Computed values

V8Pt in I4/mmm by HSEsol => volume per atom 12.8 Å³ per atom
WMoO6 in R3m, at 4 GPa by MACE-MPA-0 (machine-learned potential) => volume per atom 14.2 Å³ per atom
Br3ClCsCu2Tl in P1 by DFT-r2SCAN => volume per atom 34.1 Å³ per atom
Sc2Pd2CuAu in Amm2 by DFT-r2SCAN => volume per atom 16.8 Å³ per atom
CNbRuTi in P-6m2 by DFT-HSE06 => volume per atom 13.0 Å³ per atom
hexagonal Si2W in P6_222, -1% biaxial strain in the (10-10) plane by r2SCAN+D3(BJ) => volume per atom 13.0 Å³ per atom; vs experimental value: unstrained Si2W (I4/mmm): volume = 13.48 Å³/atom (diffraction)
GaZn2Zr in Fm-3m by PET-OMat-S (machine-learned potential) => volume per atom 17.2 Å³ per atom
AlCu3Ni2O6 in C2/m by DFT-PBEsol (remark: doubtful: it relaxed to a cell whose proportions differ from the given one's by over 8%) => volume per atom 10.0 Å³ per atom
At3Ga2 in I4_1/amd, +0.75% biaxial strain in the (110) plane by DFT-r2SCAN => volume per atom 38.2 Å³ per atom
NaGaSbH in P3m1 by DFT-r2SCAN => volume per atom 21.6 Å³ per atom
GeO8Si3 in Pmmm by r2SCAN+D3(BJ) => volume per atom 8.1 Å³ per atom
AlIrRuTa in Pmmm by SOGGA => volume per atom 14.6 Å³ per atom
MgHgSn2P4 in I-4, -0.8% uniaxial strain along [001] by DFT-PBEsol => volume per atom 24.8 Å³ per atom
Nb4Cu in Fmmm by DFT-r2SCAN => volume per atom 16.8 Å³ per atom
Ru3Sc2Sn in Cmmm by OFR2 => volume per atom 16.1 Å³ per atom
MoCl6 in P-31m by rVV10 => volume per atom 24.6 Å³ per atom
Ag4S2SeSn2Te3 in P1 by DFT-HSE06 => volume per atom 29.5 Å³ per atom
GeSe6Sn4 in C2/m by MACE-MPA-0 (machine-learned potential) => volume per atom 27.1 Å³ per atom
InIrMgZr in F-43m by PET-MAD-S 1.6 (machine-learned potential) => volume per atom 18.0 Å³ per atom
As2Cs3Li3 in R-3m by DFT (LDA) => volume per atom 30.8 Å³ per atom
Mo6N in P-31m by r2SCAN-L => volume per atom 14.5 Å³ per atom
Cs2H4Mg in I4/mmm, +1.6% uniaxial strain along [100] by DFT (LDA) => volume per atom 17.8 Å³ per atom; vs experimental value: unstrained Cs2H4Mg (Pnma): volume = 23.59 Å³/atom (diffraction)
ZrTi2N3 in P4/nmm by DFT-HSE06 => volume per atom 10.3 Å³ per atom
Bi2Pd in Pa-3 by DFT-r2SCAN => volume per atom 25.9 Å³ per atom; vs experimental value: Bi2Pd (I4/mmm): volume = 24.46 Å³/atom (diffraction)
Br6TiTl2 in C2/m by PET-MAD-S 1.6 (machine-learned potential) => volume per atom 31.1 Å³ per atom
AgPd2Zr in I4/mmm by AM05 => volume per atom 16.2 Å³ per atom
kesterite-type Cu2MgSe4Sn by r2SCAN50 => volume per atom 24.0 Å³ per atom
Mg3ZnO4 in Cmmm, +1% biaxial strain in the (001) plane by rigid-ion Morse (force field) => volume per atom 9.5 Å³ per atom
perovskite KZnF3 in Pm-3m, at 20 GPa by MACE-MPA-0 (machine-learned potential) => volume per atom 11.7 Å³ per atom; vs experimental value: KZnF3 (Pm-3m) at ambient pressure: volume = 13.29 Å³/atom (diffraction)
Ag2FrRbTe2 in P-3m1, at 3 GPa by DFT-PBEsol => volume per atom 31.8 Å³ per atom
In2KPbRbSn in Imm2 by MS-PBEl => volume per atom 36.9 Å³ per atom
D019 Ir3W by DFT-PBEsol => volume per atom 14.3 Å³ per atom; vs experimental value: volume = 14.35 Å³/atom (diffraction)